DFT results

[optB86b-vdW] yellow-phase cesium lead triiodide: cell parameter a = 10.426 angstrom, b-axis lattice constant = 4.791 angstrom, unit cell dimension c = 17.739 angstrom; vs experiment: a = 10.434, b = 4.79, c = 17.761 Å (293 K, diffraction, on the paper's own axes)
[BEEF-vdW] UO2 (urania) [Fm-3m, No. 225]: rigidity modulus μ of the isotropic aggregate = 78.7 GPa, effective isotropic Young modulus Y = 206 GPa, polycrystalline Poisson's ratio ν = 0.309, elastic tensor component C11 = 344 GPa, elastic tensor component C12 = 97.1 GPa, elastic tensor component C13 = 97.1 GPa; vs experiment: shear modulus 83.1 GPa, Young's modulus 192.9 GPa (ceramic, 298 K, sample density 10.37 g/cm3), Poisson's ratio 0.302 (cubic), C11 396 GPa (fluorite, single crystal), C12 118.7 GPa (298 K)
[SCAN] titanium tin carbide MAX phase: bulk modulus = 150 GPa; vs experiment: bulk modulus 152 GPa (MAX phase)
[vdW-DF3-opt2] monticellite (CaMgSiO4) [Pnma]: elastic tensor component C33 = 224 GPa, elastic tensor component C44 = 61.4 GPa, elastic tensor component C66 = 49.9 GPa
[r2SCAN] CrF2 [P21/c]: cell parameter a = 3.580 angstrom, b-axis lattice constant = 4.663 angstrom, unit cell dimension c = 5.508 angstrom, β angle = 121.76 °; vs experiment: a = 3.513, b = 4.713, c = 5.565 Å (293 K, powder XRD, on the paper's own axes)
[HSE06+D3] Cu2CsI3 [Cmcm, No. 63]: calculated energy gap = 3.33 eV
[r2SCAN] Zr2Co [I4/mcm]: ΔEf = -0.17 eV/atom; vs experiment: formation enthalpy -79.19 kJ/mol, or -0.2736 eV/atom (298 K, direct synthesis calorimetry)
[evGW0] SrLiBO3 [P2_1/c, No. 14], r2SCAN-optimized structure: calculated energy gap = 7.87 eV; vs experiment: SrLiBO3 (P21/c): optical gap 5.81 eV (powder, Gd-doped phosphor study, sol-gel, diffuse reflectance)
[HSEsol] diamond cubic Si [Fd-3m]: calculated energy gap = 1.04 eV; vs experiment: band gap 1.12 eV (adamantine, 300 K)
[revTPSS] V5Ge3 [I4/mcm]: cell parameter a = 9.485 angstrom, unit cell dimension c = 4.777 angstrom; vs experiment: a = 9.566, c = 4.841 Å (polycrystal, powder X-ray diffraction)
[rev-vdW-DF2] delafossite copper gallium oxide: ΔEf = -1.43 eV/atom
[SCAN] In2Zn2S5 [R3m, No. 160]: calculated energy gap = 0.26 eV; vs experiment: band gap 2.62 eV (IIIa, 300 K, direct, E perpendicular to c, reflection)
[optB88-vdW] inverse spinel cobalt gallate [Imma, No. 74]: cell parameter a = 5.758 angstrom, b-axis lattice constant = 6.000 angstrom, unit cell dimension c = 8.484 angstrom
[LDA] cerussite (lead carbonate): calculated energy gap = 3.05 eV; vs experiment: band gap 4.4 eV
[r²SCAN0] α-nickel(II) sulfide: rigidity modulus μ of the isotropic aggregate = 54.3 GPa, effective isotropic Young modulus Y = 140 GPa, polycrystalline Poisson's ratio ν = 0.289, elastic tensor component C11 = 194 GPa, elastic tensor component C12 = 78.0 GPa, elastic tensor component C13 = 63.7 GPa
[PBE0] alpha-gadolinium: elastic tensor component C33 = 88.9 GPa, elastic tensor component C44 = 27.1 GPa, elastic tensor component C66 = 29.3 GPa; vs experiment: C33 71.2 GPa (single crystal), C44 20.77 GPa (quoted from Palmer)
[rev-vdW-DF2] Re2C [P6_3/mmc, No. 194]: cell volume per atom = 11.6 Å3/atom
[BEEF-vdW] monoclinic bismuth(III) oxide: cell volume per atom = 17.7 Å3/atom; vs experiment: volume 16.47 Å³/atom (diffraction)
[revTPSS] Ga3Co [P4_2/mnm, No. 136]: magnetization M = 0.00 μ_B/atom
[optB88-vdW] ICl [P21/c]: cell parameter a = 11.782 angstrom, b-axis lattice constant = 4.332 angstrom, unit cell dimension c = 11.900 angstrom, β angle = 117.09 °
[r2SCAN] LiGdF4 [I41/a]: elastic tensor component C33 = 161 GPa, elastic tensor component C44 = 38.2 GPa, elastic tensor component C66 = 24.6 GPa
[r²SCAN+D4] cuprostibite (dicopper antimonide): ΔEf = 0.03 eV/atom; vs experiment: formation enthalpy -0.0398 eV/atom
[rev-vdW-DF2] delafossite copper indium oxide [R-3m, No. 166]: cell volume per atom = 13.9 Å3/atom; vs experiment: volume 13.60 Å³/atom (diffraction)
[revPBE+D3] MgTa2O6 [P42/mnm]: cell volume per atom = 11.5 Å3/atom; vs experiment: volume 11.38 Å³/atom (diffraction)
[r²SCAN0] zinc-blende beryllium telluride: bulk modulus = 62 GPa; vs experiment: bulk modulus 66.8 GPa (zinc blende (B3), powder, 300 K)
[PBEsol] CdI2-type titanium dichloride: ΔEf = -1.56 eV/atom; vs experiment: formation enthalpy -515.7 kJ/mol (298 K)
[r²SCAN+rVV10] ZnNa2Ge2Se6 [I4/mcm, No. 140]: cell parameter a = 7.745 angstrom, unit cell dimension c = 18.720 angstrom; vs experiment: a = 7.757, c = 18.734 Å (293 K, diffraction)
[LAK] hcp Zn [P63/mmc]: bulk modulus = 77 GPa; vs experiment: bulk modulus 59.8 GPa (hcp, isothermal)
[HSE06+D3] spinel tin nitride [Fd-3m, No. 227]: elastic tensor component C33 = 310 GPa, elastic tensor component C44 = 150 GPa, elastic tensor component C66 = 150 GPa
[PBE0] CuH (copper hydride) [P6_3mc, No. 186]: cell parameter a = 2.864 angstrom, unit cell dimension c = 4.563 angstrom; vs experiment: a = 2.893, c = 4.614 Å (wurtzite)
[PBE+D3] farringtonite Mg3(PO4)2 [P21/c]: ΔEf = -2.66 eV/atom; vs experiment: formation enthalpy -3780 kJ/mol (powder, 298 K, tabulated thermochemical value)
[r2SCAN] chalcopyrite copper gallium telluride: rigidity modulus μ of the isotropic aggregate = 28.1 GPa, polycrystalline Poisson's ratio ν = 0.282, elastic tensor component C11 = 79.5 GPa, elastic tensor component C12 = 42.7 GPa, elastic tensor component C13 = 43.0 GPa, elastic tensor component C33 = 79.4 GPa